First-principles data

1. zinc-blende beryllium selenide, at p = 4 GPa: GFN1-xTB (tight binding) average volume per atom 16 Å³ per atom
2. TiSiC2 (space group R3m): r²SCAN reciprocal of the direction-averaged inverse hole effective mass 1.377 m₀
3. antifluorite potassium hexachloroplatinate: r²SCAN length of lattice vector a 9.783 angstrom, ρ 3.447 g/cm³, nearest-neighbor distance averaged over all atoms 2.581 angstrom; vs measured: a = 9.75 Å (cubic), density = 3.5 g/cm³
4. GaAlN2 (space group R-3m, #166), +1.6% axial strain in the [0001] direction: GGA-PBEsol transverse elastic wave velocity in the polycrystal 5.436 km/s, elastic Debye temperature θD 861.2 K
5. TiMoN (space group I-4m2): GGA-PBEsol elastic tensor component C33 291.3 GPa, elastic tensor component C44 105.9 GPa, isotropically averaged Drude plasma energy 3.072 eV, intraband plasma frequency ωp (E ∥ ab) 3.126 eV, Drude plasma frequency for light polarized along c 2.961 eV, direction-averaged resistivity scaling figure of merit (ρ0λ) 16.80 10⁻¹⁶ Ω m²
6. zinc-blende BP (space group F-43m): r²SCAN (remark: doubtful: it includes the strain energy of another functional's geometry) ΔHf -0.5 eV per atom; vs measured: formation enthalpy = -115 kJ/mol (give or take 0.024, from β-rhombohedral boron and white phosphorus, at 298 K, by fluorine combustion calorimetry)
7. cubic gallium antimonide: GGA-PBEsol length of lattice vector a 6.111 angstrom, ρ 5.572 g/cm³, nearest-neighbor distance averaged over all atoms 2.646 angstrom, shortest center-to-vertex distance in the Sb coordination polyhedron 2.646 angstrom, longest Sb–X distance (X = first-shell neighbor) 2.646 angstrom; vs measured: a = 6.094 Å (300 K), density = 5.613 g/cm³ (cubic, 298 K)
8. Cu4BrCl3 (space group P-43m, #215): GGA-PBEsol reciprocal of the direction-averaged inverse hole effective mass 0.607 m₀, Voigt–Reuss–Hill shear modulus 11.16 GPa, Hill-averaged Young's modulus 31.53 GPa, maximum zone-centre phonon frequency ω_max of the modelled cell 247.6 cm^-1, energy relative to the composition-weighted average of CuBr and CuCl in their F-43m forms 2.383 meV per atom, Poisson's ratio νH in the Hill approximation 0.413
9. rock-salt CaO (space group Fm-3m): GGA-PBEsol Voigt–Reuss–Hill shear modulus 80.10 GPa, Hill-averaged Young's modulus 195.3 GPa, elastic tensor component C11 230.0 GPa, elastic tensor component C12 58.73 GPa, elastic tensor component C44 76.60 GPa, maximum zone-centre phonon frequency ω_max of the modelled cell 385.9 cm^-1; vs measured: shear modulus = 80.59 GPa (lime, 298 K), Young's modulus = 200 GPa (ceramic), C11 = 226.2 GPa (298 K, quoted from Dragoo and Spain), C12 = 60 GPa (lime, single crystal, 298 K), C44 = 80.6 GPa (cubic)
10. alpha-germanium: GGA-PBEsol electronic density of states near the Fermi level (within about 0.2 eV) 0.018 states/eV per atom, Voigt–Reuss–Hill shear modulus 48.07 GPa, Hill-averaged Young's modulus 116.7 GPa, elastic tensor component C11 115.2 GPa, elastic tensor component C12 44.24 GPa, elastic tensor component C44 58.94 GPa; vs measured: shear modulus = 54.6 GPa, Young's modulus = 130 GPa, C11 = 128.9 GPa (single crystal, 298 K), C12 = 48.3 GPa (single crystal, 298 K), C44 = 67.3 GPa (diamond structure, elastic wave velocity)
11. antifluorite sodium sulfide (space group Fm-3m, #225), +1.5% (110) biaxial strain: GGA-PBEsol average volume per atom 23 Å³ per atom; vs measured: unstrained Na2S (Fm-3m): volume = 23.39 Å³/atom (diffraction)
12. TiNbMoRu (space group F-43m, #216): revPBE electronic density of states near the Fermi level (within about 0.2 eV) 0.740 states/eV per atom, average Fermi velocity 4.102 10⁵ m/s
13. Ga2AlN3 (space group I-4m2, #119), -1% (001) biaxial strain: PET-MAD-S 1.6 (machine-learned potential) average volume per atom 11 Å³ per atom
14. L12 Ni3Ge: r²SCAN (remark: doubtful) electronic density of states near the Fermi level (within about 0.2 eV) 0.487 states/eV per atom
15. c-boron nitride, +2.4% axial strain in the [110] direction: GGA-PBEsol (remark: without LO-TO splitting) highest optical phonon frequency at Γ 1056 cm^-1; vs measured: unstrained BN (zinc blende (cubic), F-43m): highest zone-centre phonon = 1056 cm⁻¹ (Raman scattering)
16. sphalerite zinc telluride, +1.6% (001) biaxial strain: SevenNet-l3i5 (machine-learned potential) (remark: without LO-TO splitting) highest optical phonon frequency at Γ 165 cm^-1; vs measured: unstrained ZnTe (zinc blende, F-43m): highest zone-centre phonon = 177 cm⁻¹ (single crystal, 300 K, off-resonance Raman)